Calculated properties

TaIrAu in Imm2 was studied in r2SCAN+rVV10 (remark: doubtful: it includes the strain energy of another functional's geometry), where its formation energy equals -0.4 eV per atom.
Within DFT-r2SCAN, BaIn<sub>2</sub> in Imma is found to have a formation energy of -0.7 eV per atom.
ZrNbSi2Sb2 in P4mm was studied in r2SCAN+SOC, where its formation energy equals -0.5 eV per atom.
Within AM05, CaIrCoSi2 in I-4m2 is found to have a formation energy of -0.8 eV per atom.
Within PET-OMAD-S (machine-learned potential), ordered Ga<sub>0.25</sub>Al<sub>0.75</sub>As<sub>0.75</sub>Sb<sub>0.25</sub> in R3m is found to have a formation energy of -0.3 eV per atom.
VRuNiAu in Pmmm was studied in DFT-PBEsol, where its formation energy equals -0.1 eV per atom.
ZnSiO<sub>3</sub> in Pm-3m was studied in MS-PBEl, where its formation energy equals -1.6 eV per atom. In experiments on ZnSiO3 (phase not stated), the formation enthalpy is -1260 kJ/mol, or -2.612 eV/atom (298 K).
SrCu2Te2 in P-3m1 was studied in DFT-r2SCAN, where its formation energy equals -0.8 eV per atom.
NaMgAu<sub>2</sub>In<sub>2</sub> in P-3m1 was studied in r2SCAN+SOC, where its formation energy equals -0.4 eV per atom.
Ti<sub>2</sub>CrH<sub>2</sub> in I4/mmm was studied in DFT-PBEsol, where its formation energy equals -0.3 eV per atom.
PbS2 in I4/mcm was studied in DFT-HSE06, where its formation energy equals -0.3 eV per atom.
FrCdCl<sub>3</sub> in P6<sub>3</sub>/mmc was studied in DFT-HSE06 (remark: doubtful: it includes the strain energy of another functional's geometry), where its formation energy equals -1.6 eV per atom.
Within DFT-HSE06, Ba3CaSe4 in Cmmm is found to have a formation energy of -2.2 eV per atom.
Al<sub>2</sub>Ga<sub>2</sub>N<sub>2</sub>PAs in Fmm2 was studied in r2SCAN+SOC, where its formation energy equals -0.5 eV per atom.
Within DFT-HSE06, Ti3In5 in Pmmm is found to have a formation energy of -0.1 eV per atom.
NiCu<sub>2</sub>Si in I-4m2 was studied in DFT-HSE06 (remark: doubtful: it includes the strain energy of another functional's geometry), where its formation energy equals -0.2 eV per atom.
Within DFT-HSE06, KGaPo<sub>2</sub> in I4/mcm is found to have a formation energy of -0.6 eV per atom.
MgIn2ZnF6 in Fm-3m was studied in vdW-DF2, where its formation energy equals -2.7 eV per atom.
MgSb<sub>2</sub>O<sub>6</sub> in C2/m was studied in rMS-RPBEl, where its formation energy equals -1.5 eV per atom. Measurements on MgSb2O6 (P42/mnm) find a formation enthalpy of -1733 kJ/mol (at 298 K, from the Gibbs energy and entropy).
Within DFT-PBEsol, LiRh<sub>2</sub>In in Fm-3m is found to have a formation energy of -0.3 eV per atom.
Within DFT-r2SCAN, LiAlS<sub>2</sub> in P-4m2 is found to have a formation energy of -1.5 eV per atom.
Co2GaAl in P4/mmm was studied in DFT (LDA), where its formation energy equals -0.5 eV per atom.
Ba<sub>2</sub>SiO<sub>4</sub> in Fddd was studied in DFT-r2SCAN, where its formation energy equals -3.2 eV per atom. When Ba2SiO4 (Pnma) is measured, the formation enthalpy is -3.3874 eV/atom (298 K).
Ag3TaSSe3 in R3m was studied in DFT (LDA) (remark: doubtful: it includes the strain energy of another functional's geometry), where its formation energy equals -0.4 eV per atom.
Within DFT-r2SCAN, HgGa<sub>2</sub>S<sub>2</sub>Se<sub>2</sub> in C2 is found to have a formation energy of -0.7 eV per atom.
Within WC, Ba<sub>2</sub>LaNbO<sub>6</sub> in I4/m (remark: doubtful: it includes the strain energy of another functional's geometry) is found to have a formation energy of -3.1 eV per atom.
HfRh<sub>2</sub>Cu in Fm-3m was studied in r2SCAN+D3(BJ), where its formation energy equals -0.6 eV per atom.
ZrNi<sub>2</sub>In in P6<sub>3</sub>/mmc was studied in DFT (LDA), where its formation energy equals -0.5 eV per atom.
Mg2Si2As3P in C2 was studied in DFT-PBEsol, where its formation energy equals -0.3 eV per atom.
Within PET-OMat-S (machine-learned potential), YOs<sub>2</sub>Al<sub>2</sub>B in P4/mmm is found to have a formation energy of -0.5 eV per atom.
Within AM05, Pt<sub>5</sub>Cu<sub>4</sub> in I4/mmm (remark: doubtful: it includes the strain energy of another functional's geometry) is found to have a formation energy of -0.1 eV per atom.
MoNb<sub>2</sub>CN<sub>2</sub> in I4/mmm was studied in PET-MAD-S 1.6 (machine-learned potential), where its formation energy equals -0.8 eV per atom.